| Compound | Symmetry | Case | expt. | Theory | Remark | Calculated electronic band gap [eV] |
|---|---|---|---|---|---|---|
| Hf₂Zr₂N₃ (110) surface | C2/m | 9.2 Å film | - | HSE12s+SOC | - | 0.0 |
| TaNi2P2 | P-3m1 | (10-11) surface, 13.8 Å film | - | TM | - | 0.0 |
| TaPd (101) surface | P4/mmm | 11.5 Å film | - | WC | - | 0.0 |
| MgPd₂Cu | - | (110)-oriented film, about 11 Å thick | - | PBEsol | - | 0.0 |
| Zr₄ZnInC₂ | P6̄m2 | - | - | HSE06 | - | 0.0 |
| CaAuIn (100) surface | Pnma | 10.9 Å film | - | HSE12 | - | 0.0 |
| HfZr2Ti2N5 | I4mm | (110) surface, 8.9 Å film | - | HSE06 | - | 0.0 |
| ZrAu₂Al₂ (100) surface | P4/nmm | 6.1 Å film | - | r2SCAN | - | 0.0 |
| Cu₂MnSiS₄ | I4̄2m | - | - | HISS | - | 2.8 |
| ZrSnS₄ | Pmc2₁ | - | - | HSE06+D3 | - | 1.1 |
| Sc₃In₂Se₆ (010) surface | C2/m | 17.3 Å film | - | PBEsol | - | 0.0 |
| Li₂TiN₂ (112̄0) surface | P3̄m1 | 6.1 Å film | - | HSE06 | - | 2.7 |
| La₂TeS₂ | Fddd | - | - | HSEsol | - | 1.8 |
| CrB-type LaGa | Cmcm | - | - | HSE06 | - | 0.0 |
| VAgAl2 | P4/mmm | (110) surface, 9.7 Å film | - | PBEsol | - | 0.0 |
| Cu2SiSe3 | Cmc21 | - | - | r²SCANh | - | 1.6 |
| Zn₃AsPO₈ | P1 | - | - | r2SCAN | - | 3.1 |
| FeOCl-type zirconium nitride chloride | - | - | ZrNCl (R-3m): band gap 3.0 eV | r²SCAN+D3(BJ) | - | 2.2 |
| SrZnGa | P6₃/mmc | - | - | HISS+SOC | - | 0.0 |
| Ag₅Cu₄ | Fmm2 | - | - | HSE12 | - | 0.0 |
| Mg₃HgSe₃Te | Pm | - | - | DSH | - | 2.2 |
| Hg₃Zn₂Te₅ (100) surface | C2 | 20.0 Å film | - | HSE06 | - | 1.3 |
| LaPt₃Sb (100) surface | I4mm | 10.4 Å film | - | HSE06 | - | 0.0 |
| UOSe (uranium oxyselenide) | P4/nmm | (100) slab, 3.8 Å film | - | PBEsol+SOC | doubtful | 0.0 |